When undoped GeO2 (rutile, P42/mnm) is measured, the band gap is 4.68 eV (10 K, optical absorption). Within HSE06, the point defect Pt_{Ge} in alpha-cristobalite germanium dioxide in P4_12_12, no. 92 (1 out of 8) is found to have a theoretical largest energy gap near the Fermi level of 1.985 eV, a theoretical HOMO-LUMO gap of 1.835 eV, a cell spin magnetic moment of 2 μB and a max. atomic spin moment ms of 0.821 μB.

As measured, Ba2InSbSe5 (Cmc21) has an optical gap of 1.92 eV (at an unstated temperature). Within HSE03, Ba2InSbSe5 in P21 is found to have a theoretical largest energy gap near the Fermi level of 1.310 eV and a theoretical HOMO-LUMO gap of 1.310 eV.

Rb8Sn4Te19I in Cm was studied in HSE06, where its theoretical largest energy gap near the Fermi level equals 0.584 eV and its theoretical HOMO-LUMO gap equals 0.000 eV.

As measured, undoped ScVO4 (I41/amd) has an optical gap of 3.49 eV (77 K, lowest band of the luminescence excitation spectrum). The point defect In_{Sc} in scheelite-type scandium vanadate in I4_1/a, no. 88 (1 out of 4) was studied in r2SCAN+D3(BJ), where its theoretical largest energy gap near the Fermi level equals 2.572 eV and its theoretical HOMO-LUMO gap equals 2.572 eV.

When undoped SiC (2H, P63mc) is measured, the band gap is 3.2 eV. Within DD-RSH-CAM, O substituting for C in 2H-SiC in P63mc (1 in 18) is found to have a theoretical largest energy gap near the Fermi level of 1.305 eV and a theoretical HOMO-LUMO gap of 1.148 eV.

ordered In0.125Al0.875N in Pm, no. 6 was studied in r2SCANh, where its theoretical largest energy gap near the Fermi level equals 3.885 eV and its theoretical HOMO-LUMO gap equals 3.885 eV.

Within AM05, a neutral Cu vacancy in RbCuC2 in P42/mmc (32-atom cell) is found to have a theoretical largest energy gap near the Fermi level of 2.084 eV and a theoretical HOMO-LUMO gap of 0.000 eV.

A neutral P-on-Al antisite (site 1 of 6) in Al6P3AsSb2 in P3m1 (48-atom cell) was studied in HSE06, where its theoretical largest energy gap near the Fermi level equals 0.533 eV and its theoretical HOMO-LUMO gap equals 0.533 eV.

Within CAM-B3LYP, bismuth vanadate in C2, no. 5 is found to have a theoretical largest energy gap near the Fermi level of 7.261 eV and a theoretical HOMO-LUMO gap of 7.261 eV.

The point defect Se_{Br} in a sheet of CaOBr (1 out of 8) was studied in HISS, where its theoretical largest energy gap near the Fermi level equals 2.016 eV, its theoretical HOMO-LUMO gap equals 1.867 eV, its cell spin magnetic moment equals 1 μB and its max. atomic spin moment ms equals 0.716 μB.

The neutral point defect v_{O} (site 1 of 4) in NaNpCO5 in Pmn2_1, no. 31 (supercell size: 32 atoms) was studied in SOGGA11, where its theoretical largest energy gap near the Fermi level equals 1.301 eV and its theoretical HOMO-LUMO gap equals 0.292 eV.

Within r2SCAN, Ag2AuGaF6 in C2/m, no. 12 is found to have a theoretical largest energy gap near the Fermi level of 1.641 eV and a theoretical HOMO-LUMO gap of 1.641 eV.